Calculated properties

With DFT (r2SCAN), we obtain for tetragonal YTiGe (space group No. 129) a volume of 21.0 Å³ per atom. Experimentally, it has a volume of 20.85 Å³/atom (diffraction).
Calculations on NaCl-type strontium sulfide (+1.5% (001) biaxial strain) with SevenNet-0 (machine-learned potential) yield a volume of 28.5 Å³ per atom. When unstrained SrS (Fm-3m) is measured, the volume is 27.27 Å³/atom (diffraction).
Calculations on L21 HfNi₂Sn with r2SCAN+rVV10 yield a volume of 14.9 Å³ per atom. When it is measured, the volume is 15.19 Å³/atom (diffraction).
With MACE-MPA-0 (machine-learned potential), we obtain for GaB2N2P (space group I-4m2) (+3.6% biaxial strain in the (001) plane) a volume of 9.9 Å³ per atom.